Simulation summary

DFT-PBEsol predicts that the (110) facet of Pt-Pd-Cu compound Pt$_5$PdCu$_4$ (No. 123) (film thickness 5.8 Å) has a surface energy per unit area of 2.2 J/m2.

When RbNaO (P4/nmm) is measured, a = 4.093, c = 6.531 Å (diffraction). DFT (r2SCAN) predicts that RbNaO (rubidium sodium oxide) (No. 129) has a unit-cell edge length a of 4.055 Å and a c lattice constant of 6.493 Å.

hybrid DFT (HSE06) gives CaCo$_2$SiP (No. 107) an electronic DOS in a window of about ±0.2 eV centered on the Fermi energy of 0.220 states/eV per atom.

v2-sregTM gives the (100) surface of Mg4PtCu (I422) (12.8 Å film) (remark: doubtful) an electronic DOS in a window of about ±0.2 eV centered on the Fermi energy of 0.353 states/eV per atom.

DFT-PBEsol gives the Ni$_{Cu}^{0}$ defect in Zr-Ni-Cu compound ZrNiCu$_4$ (No. 216) (24-atom cell, chemical potentials of the pure elements) a formation energy of -0.2 eV.

DFT (r2SCAN) gives the Ti-W compound TiW$_6$ (No. 148) an electronic DOS in a window of about ±0.2 eV centered on the Fermi energy of 0.494 states/eV per atom.

DFT-PBEsol predicts that the (0001) facet of Sr$_3$IrN$_3$ (strontium iridium nitride) (No. 176) (film thickness 7.9 Å) has an electronic DOS in a window of about ±0.2 eV centered on the Fermi energy of 0.809 states/eV per atom.

hybrid DFT (HSE06) gives Ti$_{16}$Ta$_4$Al$_8$C$_{11}$Cl (No. 160) an electronic DOS in a window of about ±0.4 eV centered on the Fermi energy of 0.279 states/eV per atom.

DFT-PBEsol gives the (100) surface of Mg6AuZn (I4/mmm) (6.8 Å film) an electronic DOS in a window of about ±0.2 eV centered on the Fermi energy of 0.404 states/eV per atom.

hybrid DFT (HSE06) predicts that the Sn$_{In}$ defect (site 2 of 2) in In$_3$Ga$_2$AlSb$_6$ (indium gallium aluminum antimonide) (No. 115) (site fraction 1/6) has a theoretical max. energy gap near E$_F$ of 0.318 eV and a theoretical highest occupied to lowest unoccupied eigenvalue gap of 0.000 eV.

DFT (r2SCAN) gives the Ba-Pd-Zn compound BaPdZn$_2$ (No. 63) an electronic DOS in a window of about ±0.4 eV centered on the Fermi energy of 0.459 states/eV per atom.

DFT-PBEsol gives KRbAg$_2$O$_4$ (potassium rubidium silver oxide) (No. 38) a static ε$_r$ of 7.

AM05 predicts that the Mg-La-Pd compound MgLaPd (No. 189) has an electronic DOS in a window of about ±0.4 eV centered on the Fermi energy of 0.755 states/eV per atom.

hybrid DFT (HSE06) gives LaNiO$_6$I (11-20) (No. 149) (film thickness 10.4 Å) a theoretical E$_{gap}$ of 1.9 eV.

r2SCAN+rVV10 predicts that the (110) facet of Li$_2$CdGe (lithium cadmium germanide) (No. 225) (film thickness 4.5 Å) has a theoretical E$_{gap}$ of 0.0 eV.

DFT (r2SCAN) predicts that the Pd$_{Cu}$ defect (5-fold site) in LaCu$_2$SnSb (lanthanum copper tin antimonide) (No. 67) (site fraction 1/12) has a unit-cell edge length a of 6.291 Å, a b-axis lattice constant of 6.339 Å, a c lattice constant of 10.84 Å, an average distance from the dopant site to its 5 nearest neighbors of 2.679 Å and a relative change in mean atomic volume of 0.451 %.

hybrid DFT (HSE06) gives the I$_{Te}$ defect in AgAl$_3$As$_2$Te$_2$ (No. 115) (site fraction 1/8) (remark: doubtful: it includes the strain energy of another functional's geometry) a substitutional energy of 1.4 eV.

DFT-PBEsol gives the Rh-In compound Rh$_2$In$_3$ (No. 164) a c$_{33}$ of 248.7 GPa, a c$_{44}$ of 39.10 GPa, a polycrystalline Poisson's ratio ν (Hill average) of 0.337, a longitudinal sound speed in the polycrystalline material of 4.502 km s⁻¹, a S-wave velocity of the polycrystalline material of 2.231 km s⁻¹ and a Debye temperature (elastic) of 280.1 K.

DFT (LDA) gives the (11-20) facet of Sr-Pt-Al compound SrPtAl$_2$ (No. 166) (film thickness 10.8 Å) (remark: doubtful: it includes the strain energy of another functional's geometry) a surface energy per unit area of 1.4 J/m2.

DFT-PBEsol gives B2 NiAl (Pm-3m) an electronic DOS in a window of about ±0.4 eV centered on the Fermi energy of 0.443 states/eV per atom.

DFT-PBEsol predicts that the (11-20) facet of Ag-Au-Cu-Sn compound AgAuCuSn (No. 156) (film thickness 4.2 Å) has a surface energy per unit area of 0.8 J/m2.

hybrid DFT (HSE06) predicts that the (111) facet of Ca-Rh compound Ca$_8$Rh (No. 225) (film thickness 12.7 Å) (remark: doubtful) has an electronic DOS in a window of about ±0.2 eV centered on the Fermi energy of 0.781 states/eV per atom.

PET-OMat-S (machine-learned potential) gives I substituting for Te in InTe (Fm-3m) (1 in 16) a substitutional energy of -0.1 eV.

DFT (r2SCAN) gives the Va$_{Sb}^{0}$ defect in Al$_5$PSb$_4$ (No. 82) (40-atom cell, chemical potentials of the pure elements) a formation energy of 3.8 eV.